DFT results

RhNiCu2Al4 (No. 44) / DFT-PBEsol / bulk elastic modulus: 160 GPa
RbCd4Bi3 (No. 123) / HSE03 / computed E_gap: 0.00 eV
6H-carborundum, +5.4% shear strain between [11-20] and [1-100] / DFT-PBEsol / harmonic mean of the directional hole effective masses: 0.636 m_e / E_strained − E_unstrained: 17.82 meV/atom / shearing stress: 10.14 GPa; vs experiment: SiC (6H, P63mc): hole mass 1 m_e (p-type, Hall measurements)
Pt4CoCuAl6 (No. 139), +1% biaxial strain in the (001) plane / DFT (r2SCAN) (remark: doubtful) / maximum distance from Al to its first-shell neighbors: 3.078 angstrom
SrVI4 (No. 10) / r²SCAN+D3(BJ) / polycrystalline shear modulus in the Voigt-Reuss-Hill approximation: 8.49 GPa / E_VRH: 21.42 GPa / largest on-site spin moment: 2.679 Bohr magnetons / isotropic Poisson ratio (VRH): 0.262
Ca4Zr3O10 (No. 139) / hybrid DFT (HSE06) / V/N: 14.0 Å^3/atom
RbBaRhF6 (No. 216) / DFT (r2SCAN) / m_e*: 2.02 m_e
Au2ZnSiS2Te2 (No. 5) / DFT-PBEsol (remark: doubtful: two programs disagree under PBEsol) / m_e*: 0.28 m_e
GaAlS3 (Cmc21), -1.5% biaxial strain in the (010) plane / r²SCAN+D3(BJ) / computed E_gap: 3.03 eV
C16H10HgN4O2 (P-1) / r²SCAN+D3(BJ) / V/N: 10.2 Å^3/atom; vs experiment: volume 10.44 Å³/atom (85 K, diffraction)
CdPo (F-43m) / DFT (r2SCAN) / polycrystalline shear modulus in the Voigt-Reuss-Hill approximation: 11.41 GPa / E_VRH: 30.89 GPa / C11: 44.17 GPa / C12: 30.63 GPa / C44: 16.18 GPa / isotropic Poisson ratio (VRH): 0.353
SrAg2S2 (I41/amd) / hybrid DFT (HSE06) / ΔE_f: -1.01 eV/atom
wurtzite-derived Zn2PN3, +2.4% uniaxial strain along [100] / hybrid DFT (HSE06) / m_e*: 0.34 m_e
Ba2ZnSn (No. 44) / SCAN+rVV10 (remark: doubtful: it includes the strain energy of another functional's geometry) / ΔE_f: -0.49 eV/atom
AuScO2 (No. 166) / SevenNet-l3i5+D3(BJ) (machine-learned potential) / ΔE_f: -2.25 eV/atom
Cd2SnS3 (No. 71) / DFT-PBEsol / V/N: 21.0 Å^3/atom
Ag2HgBr2I2 (No. 1) / hybrid DFT (HSE06) / computed E_gap: 2.36 eV
VTi2NbO8 (No. 35) / SCAN / magnetization M: 0.17 μB/atom
TaS2 (R-3m), -1% uniaxial strain along [0001] / r²SCAN+D3(BJ) / lattice parameter along the a axis: 3.365 angstrom / lattice constant c: 35.52 angstrom / mass density: 7.011 g/cm3 / mean nearest-neighbor separation: 2.464 angstrom / shortest center-to-vertex distance in the S coordination polyhedron: 2.464 angstrom / maximum distance from S to its first-shell neighbors: 2.464 angstrom; vs experiment: unstrained TaS2 (hexagonal): density 6.86 g/cm³ (298 K); unstrained TaS2 (γ, C19 type, R-3m): a = 3.32 Å (X-ray diffraction)
La2Fe2CoPtB4 (No. 21) / AM05 / mean density of states in a window of roughly ±0.2 eV centred on E_F: 0.496 states/eV per atom
VRuPdSi3 (Pmm2) / rev-vdW-DF2 / mean density of states in a window of roughly ±0.2 eV centred on E_F: 0.483 states/eV per atom
LuVAsO (Pmma) / SevenNet-l3i5 (machine-learned potential) / bulk elastic modulus: 105 GPa
FeCoPt (No. 194), at 6 GPa / AM05 / mean density of states in a window of roughly ±0.2 eV centred on E_F: 0.536 states/eV per atom / spin polarisation in the vicinity of the Fermi level: -47.92 % / largest on-site spin moment: 2.789 Bohr magnetons
HfSeS4 (No. 10) / DD-RSH-CAM / computed E_gap: 1.40 eV